When monoclinic C₄H₄N₈ in P2₁/c (at 2 GPa) is calculated with HISS, the theoretical E_g^dir is 3.751 eV.

When WRu2Ni3Al4 in P4mm is calculated with MVS, the density of states within about 0.2 eV of the Fermi energy is 0.610 states/eV per atom.

We ran r2SCAN on Ni6SiGe in R-3m (+1.5% uniaxial strain along [0001], other dimensions held) and found that its density of states within about 0.4 eV of the Fermi energy is 0.643 states/eV per atom, its elastic strain energy is 2.833 meV per atom and its longitudinal stress in uniaxial tension (+) or compression (−) is 5.600 GPa.

We ran HSE06 on orthorhombic CrAs₂ (chromium diarsenide) in Cmc2₁ (remark: doubtful: it includes the strain energy of another functional's geometry) and found that its total-energy difference E − E_C2/m is -13.82 meV per atom.

We ran PBEsol on Ni2ZrTi in C2/m and found that its volume per atom is 15 Å³ per atom.

We ran PBEsol on orthorhombic Co₅CuTi₆ in Cmmm and found that its total magnetic moment per atom is 0.2 μB/atom.

We ran r2SCAN on trigonal Sn₄GeSi₃ in P3m1 (at 2 GPa) and found that its density of states within about 0.2 eV of the Fermi energy is 0.225 states/eV per atom.

When trigonal Al₃B₃N₄P₂ in P3m1 is calculated with rev-vdW-DF2, the density of states within about 0.4 eV of the Fermi energy is 0.093 states/eV per atom.

We ran r2SCAN-L on cubic Be₆CdHgSe₈ in F4̄3m and found that its theoretical E_g^dir is 2.132 eV.

When ZrCd2Sb in I-4m2 is calculated with RPA@r2SCAN (remark: doubtful: it includes the strain energy of another functional's geometry), the ΔE_f is -0.2 eV per atom.

We ran HSE06 on orthorhombic La₄Pd₃Li in Pmm2 (remark: doubtful: it includes the strain energy of another functional's geometry) and found that its ΔE_f is -0.7 eV per atom.

As measured, ZnTe (F-43m) at ambient pressure has a volume of 28.08 Å³/atom (diffraction). When ZnTe in Pnma (at 0.5 GPa) is calculated with PET-OMAD-S+D3(BJ) (machine-learned potential) (remark: doubtful: it relaxed to a cell whose proportions differ from the given one's by over 8%), the volume per atom is 26 Å³ per atom.

In experiments on CuFeO2 (C2/m), b = 3.04 Å (4 K, neutron powder diffraction, on the paper's own axes). In experiments on unstrained CuFeO2 (delafossite, R-3m), the density is 5.41 g/cm³. We ran PBEsol on monoclinic CuFeO₂ (cuprous ferrite) in C2/m (-1.2% biaxial strain in the (001) plane) and found that its a is 5.220 Å, its lattice parameter b is 2.874 Å, its unit-cell parameter c is 5.990 Å, its mass per unit volume is 5.863 g/cm³, its average distance from each atom to its closest neighbor is 1.856 Å and its minimum distance from O to its nearest neighbors is 1.818 Å.

We ran HLE17 on CsBrF2 in R-3m and found that its average electron effective mass is 2.04 m0.

We ran MVS on orthorhombic Hf₂FeCoNi₂GaAl in Pmm2 and found that its density of states within about 0.2 eV of the Fermi energy is 0.492 states/eV per atom, its spin polarization near E_F is 15.49 % and its largest atomic spin magnetic moment is 1.455 μB.

We ran WC on monoclinic GaSbO₄ (gallium antimonate) in P2/c (remark: doubtful: it includes the strain energy of another functional's geometry) and found that its ΔE_f is -1.7 eV per atom.